Computed values

At the HISS level, Hf6CSb (R-3) shows a calculated energy gap of 0.00 eV.
At the PBEsol level, MnSnCl6 (P312) (remark: not the ground state; without LO-TO splitting) shows a highest-frequency Γ mode without LO–TO splitting of 274 1/cm.
At the r²SCAN level, MoRu₄Co₃ (Cmm2) (at 1.5 GPa) shows a lattice parameter a of 5.322 angstrom, a unit cell dimension b of 8.304 angstrom, a cell length c of 4.602 angstrom, a mass per unit volume of 11.05 g/cm3, an average distance from each atom to its closest neighbor of 2.556 angstrom and a shortest Co nearest-neighbour distance of 2.534 angstrom.
At the DD-r²SCANH level, CBrN (Pmmn) (+1.6% biaxial strain in the (010) plane) shows a calculated direct band gap of 8.787 eV.
At the PBEsol level, Co₂IrNi₃Ga₂ (P4̄m2) (+1.5% biaxial strain in the (001) plane, other dimensions held) shows a D(E) averaged from about 0.2 eV below to about 0.2 eV above E_F of 0.909 states/eV per atom, a spin polarization near E_F of -50.85 %, a max. atomic spin moment m_s of 1.521 Bohr magnetons, an E_strain of 7.417 meV atom⁻¹ and a mean biaxial stress (tension positive) of 6.370 GPa.
According to MACE-MPA-0 (machine-learned potential), Hf₇Si (I4/mmm) has a formation enthalpy of 0.00 eV per atom.
At the SCAN+rVV10 level, VO₂ (vanadium(IV) oxide) (Pbcn) shows a reflectivity at 589 nm of 13.00 %, a refractive index n (λ = 589 nm) of 1.887, an extinction coefficient at 589 nm of 0.585, a refractive index n (λ = 193 nm) of 1.891 and an extinction coefficient at 193 nm of 1.244. As measured, VO2 (P21/c) has a refractive index of 2.76 (at 3400 nm).
According to MACE-MPA-0 (machine-learned potential), Al2TiN3 (Cmmm) has a compression modulus of 238 GPa.
According to r²SCAN, Nb₄Al (Fmmm) (-0.75% uniaxial strain along [001]) has a longest Nb bond length in the first coordination shell of 3.414 angstrom and a mean strain normal to the load axis of 0.206 %.
At the PBEsol level, Ba₇Y₃O₂ (Cmmm) (on the lattice of Ba7In3O2) shows a D(E) averaged from about 0.4 eV below to about 0.4 eV above E_F of 1.361 states/eV per atom, a Hill shear modulus of 16.00 GPa, a Young's modulus E in the Hill approximation of 40.74 GPa, a Hill-averaged Poisson ratio of 0.273, a longitudinal acoustic velocity (polycrystalline average) of 3.061 km/s and an isotropic aggregate V_S of 1.710 km/s.
At the HSE06 level, ZrPt₃Ge₂Si₂ (Pm) shows a mean atomic volume of 16.6 Å³ per atom.
At the LDA level, MnGeSe₄ (P2/m) (spins ferromagnetic) shows a D(E) averaged from about 0.4 eV below to about 0.4 eV above E_F of 0.491 states/eV per atom, a spin polarization near E_F of -11.52 % and a max. atomic spin moment m_s of 2.560 Bohr magnetons.
According to PBEsol, Pb₃Be₄S₃Te₄ (R3m) has a mean atomic volume of 25.2 Å³ per atom.
At the LDA level, NiFe (R3̄m) (remark: doubtful: it includes the strain energy of another functional's geometry) shows a formation enthalpy of 0.07 eV per atom.
At the r²SCAN level, LaNi₂Al₂ (P4/nmm) (on the lattice of LaPd2Al2) shows a D(E) averaged from about 0.2 eV below to about 0.2 eV above E_F of 0.826 states/eV per atom.
At the PET-OMat-S (machine-learned potential) level, BaNiO3-type barium titanium selenide shows a mean atomic volume of 26.4 Å³ per atom.
According to optB88-vdW, Mg₂Pb₅S₅Se₂ (Cm) has a calculated energy gap of 0.73 eV.
According to mBEEF, UCu₂Si₂ (P4/nmm) has a magnetic moment per atom of 0.48 μ_B/atom. In experiments on UCu2Si2 (I4/mmm), the saturation moment per atom is 0.31 μB (single crystal, 4.2 K, magnetisation).
According to LDA, Sc4Co3 (R-3m) has a D(E) averaged from about 0.2 eV below to about 0.2 eV above E_F of 0.599 states/eV per atom.
According to r²SCAN, Sc4RuCo (P4/mmm) (+1.5% biaxial strain in the (001) plane, other dimensions held) has a magnetic moment per atom of 0.17 μ_B/atom.
At the LDA level, RbY₂TlSe₄ (P6̄m2) (remark: doubtful: it includes the strain energy of another functional's geometry) shows a formation enthalpy of -1.56 eV per atom.
At the MS0 level, ZnSbAs (P3m1) (on the lattice of HgSbAs) (remark: doubtful) shows an average Fermi velocity of 8.456 10⁵ m/s.
According to HSE06, CaCu₂In (R3̄m) has a formation enthalpy of -0.22 eV per atom.
According to PBEsol, Ta₆Te (C2/c) has a compression modulus of 154 GPa.
At the MACE-MPA-0 (machine-learned potential) level, PdTa2Ge2 (C2/m) shows a min. optical phonon freq. at Γ (imag. as negative) of 63.12 1/cm.
According to r²SCAN, ScZn3AlO6 (R3m) (at 3 GPa) has a lattice parameter a of 3.203 angstrom, a cell length c of 41.01 angstrom, a mass per unit volume of 4.977 g/cm3, an average distance from each atom to its closest neighbor of 1.935 angstrom, a shortest Al nearest-neighbour distance of 1.849 angstrom and a longest Al bond length in the first coordination shell of 1.879 angstrom.
According to PBEsol, Pb₂CdBeS₄ (P3m1) has a mean atomic volume of 25.3 Å³ per atom.
According to evGW0@r²SCAN, Se₂Cl (C2/m) has a calculated direct band gap of 1.937 eV.
According to SevenNet-l3i5 (machine-learned potential), Ba₃Ga₄Pb₂ (C2/m) has a Hill shear modulus of 11.91 GPa, a Young's modulus E in the Hill approximation of 31.62 GPa, a Hill-averaged Poisson ratio of 0.327, a longitudinal acoustic velocity (polycrystalline average) of 2.734 km/s, an isotropic aggregate V_S of 1.386 km/s and a Debye temperature Θ_D from the average sound velocity of 144.4 K.
According to r²SCAN, La₂ScLuO₆ (Pm) (on the lattice of La2YLuO6) (remark: doubtful) has a harmonic mean of the directional hole effective masses of 3.154 m0.
According to PET-MAD-S 1.6+D3(BJ) (machine-learned potential), LaClAt₂ (R3m) has a mean atomic volume of 39.4 Å³ per atom.
According to PBEsol, GaAlBSb₃ (Cc) (P1 order with 71% unlike pairs) has an estimated Vickers hardness (empirical correlation) of 6.080 GPa, a longitudinal acoustic velocity (polycrystalline average) of 4.725 km/s, an isotropic aggregate V_S of 2.753 km/s and a Debye temperature Θ_D from the average sound velocity of 312.5 K.